| compound | symmetry | functional | result | observed |
|---|---|---|---|---|
| Cs₃TaO₈ | No. 121 | HSE06 hybrid DFT | calculated Eg (direct) 5.49 eV; calculated E_gap with SO coupling 5.30 eV; crystallographic density Dx 4.98 g/cc; energy relative to the most stable decomposition products 117 meV atom⁻¹ | - |
| CrSrHO₂ | No. 123 | HSE06 hybrid DFT | calculated Eg (direct) 2.69 eV; calculated E_gap with SO coupling 2.69 eV | - |
| Ca₄GdO₁₀B₃ | No. 8 | HSE06 hybrid DFT | calculated Eg (direct) 6.12 eV; crystallographic density Dx 3.74 g/cc; energy relative to the most stable decomposition products -7 meV atom⁻¹ | density = 3.736 g/cm³ (single crystal, calculated from X-ray cell) |
| GaNa₂BO₄ | No. 82 | HSE06 hybrid DFT | calculated Eg (direct) 5.88 eV | - |
| ScSe2 | C2/m | HSE06 hybrid DFT | calculated Eg (direct) 1.70 eV; calculated E_gap with SO coupling 0.89 eV | - |
| alpha-Al₂O₃ | - | r2SCAN meta-GGA | calculated Eg (direct) 7.14 eV | band gap = 8.7 eV (hR10, ceramic, >99% purity) |
| HgCdSeS | R3m | HSE06+D3 | calculated Eg (direct) 0.74 eV; calculated E_gap with SO coupling 0.63 eV; crystallographic density Dx 6.70 g/cc; energy relative to the most stable decomposition products 23 meV atom⁻¹ | - |
| Hg₃O₅As | No. 14 | HSE06 hybrid DFT | calculated Eg (direct) 2.68 eV; calculated E_gap with SO coupling 2.63 eV | - |
| lanthanum yttrium selenide LaYSe₃ | No. 63 | HSE06 hybrid DFT | calculated Eg (direct) 1.68 eV | - |
| BaZnPF | P4/nmm | HSE06+D3 | calculated Eg (direct) 1.22 eV; calculated E_gap with SO coupling 1.19 eV; crystallographic density Dx 5.38 g/cc; energy relative to the most stable decomposition products -8 meV atom⁻¹ | - |
| lanthanum scandium telluride LaSc₃Te₆ | No. 11 | HSE06 hybrid DFT | calculated Eg (direct) 0.49 eV | - |
| Bi₅PS₆ | No. 12 | r2SCAN meta-GGA | calculated Eg (direct) 0.59 eV | - |
| lithium scandium oxide LiScO₂ | No. 141 | HSE06 hybrid DFT | calculated Eg (direct) 5.75 eV | - |
| In3Ga5O12 | Ia-3d | HSE06+D3 | calculated Eg (direct) 3.57 eV; calculated E_gap with SO coupling 3.57 eV; crystallographic density Dx 6.77 g/cc; energy relative to the most stable decomposition products 52 meV atom⁻¹ | - |
| Fe₂GeO₅ | No. 2 | HSE06 hybrid DFT | calculated Eg (direct) 3.25 eV | - |
| rubidium magnesium bromide Rb₃Mg₂Br₇ | No. 139 | HSE06 hybrid DFT | calculated Eg (direct) 4.88 eV | - |
| In₂CdGeAs₄ | No. 121 | HSEsol | calculated Eg (direct) 0.47 eV; calculated E_gap with SO coupling 0.38 eV; crystallographic density Dx 5.69 g/cc; energy relative to the most stable decomposition products 6 meV atom⁻¹ | - |
| orthorhombic BiSbSe₃ | No. 62 | HSE06 hybrid DFT | calculated Eg (direct) 1.45 eV; calculated E_gap with SO coupling 1.00 eV | - |
| TaBa₃As₃O | No. 62 | HSE06 hybrid DFT | calculated Eg (direct) 1.68 eV | - |
| magnesium zirconium nitride MgZrN₂ | No. 141 | HSE06 hybrid DFT | calculated Eg (direct) 1.61 eV; calculated E_gap with SO coupling 1.58 eV; crystallographic density Dx 5.26 g/cc; energy relative to the most stable decomposition products -105 meV atom⁻¹ | - |
| CdSr₂TeO₆ | No. 225 | HSE06 hybrid DFT | calculated Eg (direct) 3.37 eV | CdSr2TeO6 (P21/c): band gap = 3.8 eV (powder, diffuse reflectance) |
| InGa3As4 | P-43m | HSE06 hybrid DFT | calculated Eg (direct) 1.00 eV; calculated E_gap with SO coupling 0.88 eV | In0.25Ga0.75As (alloy, F-43m): band gap = 1.18 eV (film, strained on GaAs, optical measurement) |
| Tl₄TeSe₅ | No. 2 | HSE06 hybrid DFT | calculated Eg (direct) 1.08 eV; calculated E_gap with SO coupling 0.90 eV | - |
| Mg3CdS4 | P-43m | HSE06 hybrid DFT | calculated Eg (direct) 3.77 eV; crystallographic density Dx 2.79 g/cc; energy relative to the most stable decomposition products 17 meV atom⁻¹ | - |